Calculated properties

Formula & Symmetry & System & lab value & Theory & Remark & Volume [Å³/atom] \\
\hline
Si2N2O & Cmc21 & +4.5% biaxial strain in the (001) plane & unstrained Si2N2O (Cmc21): volume 11.82 Å³/atom (diffraction) & r2SCAN & - & 12.7 \\
Ag2HgSnS4 & I-42m & +1% uniaxial strain along [001] & - & MACE-MPA-0 (machine-learned potential) & - & 25.5 \\
iron diboride & Pmmn & - & FeB2 (P6/mmm): volume 8.12 Å³/atom (diffraction) & HSEsol & - & 7.3 \\
CrZr$_{5}$ & P4/mmm & - & - & PBEsol & - & 20.2 \\
Ir$_{2}$Mg$_{3}$ & P$\bar{3}$m1 & - & - & BEEF-vdW & - & 18.6 \\
AgCuHgGeTe4 & I-4 & - & - & HSEsol & - & 29.3 \\
AlGa$_{5}$PSb$_{5}$ & P3m1 & - & - & PET-OMat-S (machine-learned potential) & - & 28.5 \\
CN$_{5}$Nb$_{6}$ & P$\bar{6}$m2 & - & - & HSE06 & - & 10.8 \\
MgZnO2 & P-6m2 & +1% biaxial strain in the (10-10) plane & - & LDA & - & 10.9 \\
In2Ga2AlP5 & I-4m2 & - & - & GFN1-xTB (tight binding) & - & 23.4 \\
MoO$_{6}$Ra$_{2}$Y & Fm$\bar{3}$m & ε$_{biax}$ = -1.5% in the (001) plane & - & PBEsol & - & 14.6 \\
Mg$_{4}$Se$_{3}$Te & R3m & - & - & BEEF-vdW & - & 29.0 \\
Ba2ZrFeO6 & Fm-3m & - & - & PBEsol & doubtful & 12.7 \\
PdPtSe$_{3}$Te$_{3}$Ti & R3 & - & - & r2SCAN+rVV10 & - & 24.7 \\
Ge$_{3}$Pb$_{3}$S$_{2}$Se$_{2}$Te$_{2}$ & Cm & - & - & optB86b-vdW & - & 27.3 \\
Ba$_{2}$BiInO$_{6}$ & Fm$\bar{3}$m & - & - & r2SCAN & - & 15.2 \\
Cs$_{4}$HITe & I4mm & - & - & PET-MAD-S 1.6+D3(BJ) (machine-learned potential) & - & 45.8 \\
AlC$_{2}$Ta$_{3}$ MAX phase & - & - & volume 13.18 Å³/atom (293 K, diffraction) & PET-MAD-S 1.6 (machine-learned potential) & - & 13.1 \\
Ba$_{4}$Pd$_{4}$SeTe$_{3}$ & Imm2 & ε$_{biax}$ = +3% in the (010) plane & - & PET-OMat-S (machine-learned potential) & - & 30.1 \\
AlAsGa$_{4}$P$_{4}$ & Imm2 & - & - & MACE-MPA-0 (machine-learned potential) & - & 21.4 \\
Ag$_{3}$Mo & Pmmm & - & - & r2SCAN+rVV10 & - & 16.5 \\
CuIrSc$_{2}$ & Fm$\bar{3}$m & - & - & PBEsol & - & 16.4 \\
GeHgRb$_{2}$Se$_{4}$ & I$\bar{4}$2m & - & - & PBEsol & - & 28.9 \\
lithium barium fluoride & Pm$\bar{3}$m & - & - & PBEsol & - & 12.4 \\